First-principles data

At the HSE06+D3(BJ) level, C7H8N4Te (space group P21, No. 4) (remark: doubtful) shows an electron effective mass of 4.12 m_0.

At the r²SCAN+D3(BJ) level, RuSe2 (space group Pa-3, No. 205) shows a Voigt–Reuss–Hill shear modulus of 106.5 GPa, a polycrystalline Young's modulus (Hill) of 260.4 GPa, a C11 of 348.0 GPa, a C12 of 60.02 GPa and a C44 of 86.93 GPa.

At the MACE-MPA-0 (machine-learned potential) level, Ge2LaOs2 (space group I4/mmm, No. 139) shows a bulk elastic modulus of 119 GPa.

According to SOGGA, FePTa4 (space group P4/mcc, No. 124) ((001) plane strained biaxially by +2.4%) (remark: doubtful) has a k at 589 nm of 3.469.

At the r2SCAN level, CdLi2STe (space group P3m1, No. 156) shows a volume of 22.5 Å³/atom.

At the r²SCAN+D3(BJ) level, Ga3Ge2O14Sr3Ta (space group P321, No. 150) ((0001) plane strained biaxially by +1%) shows an electron effective mass of 0.44 m_0.

At the TM level, In2SnGeTe4 (space group P1) (remark: doubtful: it includes the strain energy of another functional's geometry) shows an energy relative to the P2/m ordering of -2.267 meV atom⁻¹.

At the HSE06 level, CGd2N2O2 (space group P-3m1, No. 164) ((0001) plane strained biaxially by +0.8%) shows a maximum local spin moment of 6.845 Bohr magnetons.

According to vdW-DF-cx, MnP-type SV has an electronic DOS in a window of about ±0.2 eV centered on the Fermi energy of 0.939 states/eV per atom.

At the PBEsol level, CoFeMnPt (space group Imm2, No. 44) (ε = -3.6% along [100], all other strain components zero) shows an electronic DOS in a window of about ±0.4 eV centered on the Fermi energy of 1.285 states/eV per atom, a maximum local spin moment of 2.316 Bohr magnetons, a strain energy per atom of 14.93 meV atom⁻¹ and a uniaxial stress (tension positive) of -12.04 GPa.

According to rev-vdW-DF2, TiPt4S4Se6 (space group P3m1) (+6.75% shear strain between [1-100] and [0001]) has an electronic DOS in a window of about ±0.4 eV centered on the Fermi energy of 0.319 states/eV per atom, a strain energy per atom of 3.736 meV atom⁻¹ and a shear component of the stress tensor of -0.153 GPa.

At the PBEsol level, Fe3N2 (space group R-3c) (spins 120° order) shows a cell parameter a of 4.740 Å, a c-axis length of 12.98 Å, a crystallographic density Dx of 7.716 g/cm³ and a mean nearest-neighbour distance of 1.852 Å.

According to r2SCAN, ordered PbSn0.5Si0.5P2 (space group I-4, No. 82) has a volume of 25.0 Å³/atom.

According to LDA, Ag3F7Mn (space group Cm, No. 8) (remark: doubtful: it includes the strain energy of another functional's geometry) has a ΔEf of -1.71 eV/atom.

At the PBEsol level, Cu7O12Sr (space group Im-3, No. 204) (remark: doubtful) shows an electronic DOS in a window of about ±0.4 eV centered on the Fermi energy of 0.640 states/eV per atom.

At the GW (G0W0@r²SCAN) level, Br2Sn (space group P42/mnm, No. 136) shows a theoretical direct band gap of 2.664 eV. As measured, Br2Sn (Pnma) has a band gap of 3.4 eV (powder, 300 K, diffuse reflectance).

According to HSE06, rock-salt ScN (space group Fm-3m) (+1.5% biaxial strain in the (110) plane) has a theoretical energy gap of 0.86 eV. In experiments on unstrained ScN (Fm-3m), the band gap is 0.9 eV.

At the HSE06 level, Al2GeMgO6 (space group R3, No. 146) (at the lattice parameters of MgAl2SnO6) shows a theoretical energy gap of 5.68 eV.

At the HSE06 level, ZrTiN2 (space group C2/m) shows a theoretical energy gap of 0.00 eV.

At the r2SCAN level, Ge2Nb (space group Pnma, No. 62) shows an electronic DOS in a window of about ±0.4 eV centered on the Fermi energy of 0.518 states/eV per atom, a Voigt–Reuss–Hill shear modulus of 90.03 GPa, a polycrystalline Young's modulus (Hill) of 223.3 GPa, a Hill-averaged Poisson ratio of 0.240, a longitudinal acoustic velocity (polycrystalline average) of 5.833 km/s and a transverse elastic wave velocity in the polycrystal of 3.410 km/s.

According to r2SCAN, ordered CuVSe1.5S1.5 (space group Pm, No. 6) (remark: doubtful: the result may have an error that comes from the set-up or the analysis) has a Cu-site bond distance averaged over the first neighbor shell of 2.504 Å.

At the r²SCAN+SOC level, CaIn2Sb (space group P4/mmm, No. 123) shows an electronic DOS in a window of about ±0.2 eV centered on the Fermi energy of 0.393 states/eV per atom.

According to PBEsol, Ag3Co3CuRh (space group P-4m2, No. 115) ((110) plane strained biaxially by -2.25%) has an electronic DOS in a window of about ±0.2 eV centered on the Fermi energy of 1.081 states/eV per atom, a near-EF spin polarization of -69.10 %, a maximum local spin moment of 1.753 Bohr magnetons and a ⟨σ∥⟩ (tension positive) of -6.015 GPa.

According to DD-PBE0, Bi2OSr5Te (space group P4/mmm, No. 123) (pressurized to 1.5 GPa) has a theoretical energy gap of 1.17 eV.

According to rev-vdW-DF2, ZrTiSe2S2 (space group P2/m) (+1.5% biaxial strain in the (100) plane, other dimensions held) has an electronic DOS in a window of about ±0.2 eV centered on the Fermi energy of 0.116 states/eV per atom, a strain energy per atom of 3.875 meV atom⁻¹ and a ⟨σ∥⟩ (tension positive) of 2.066 GPa.

At the AM05 level, Mg2Pd9Sc (space group R-3m, No. 166) (pressurized to 16 GPa) shows an electronic DOS in a window of about ±0.4 eV centered on the Fermi energy of 0.594 states/eV per atom.

According to rVV10, CTe2 (space group Cmce) has a theoretical energy gap of 0.30 eV.

According to r²SCAN+D4, Al2Se4Zn (space group R-3m, No. 166) ((0001) plane strained biaxially by +2%) has an electron effective mass of 0.19 m_0.

At the OFR2 level, ordered Hf0.6Ti0.4Se1.8Te0.2 (space group P3m1, No. 156) (remark: doubtful: it includes the strain energy of another functional's geometry) shows a ΔEf of -1.31 eV/atom.

According to HSE06, TiNb2Mo9 (space group Immm) has a volume of 15.7 Å³/atom.

According to r²SCAN+D3(BJ), CN6O (space group Pnma, No. 62) ((001) plane strained biaxially by +0.75%) has a mean nearest-neighbour distance of 1.180 Å, a shortest C–neighbor distance in the first coordination shell of 1.217 Å, a longest center-to-vertex distance in the C coordination polyhedron of 1.217 Å and a strain perpendicular to the (001) plane of -0.302 %.

According to EAM (force field), Ta9Cu (space group Cmmm) has a volume of 17.5 Å³/atom.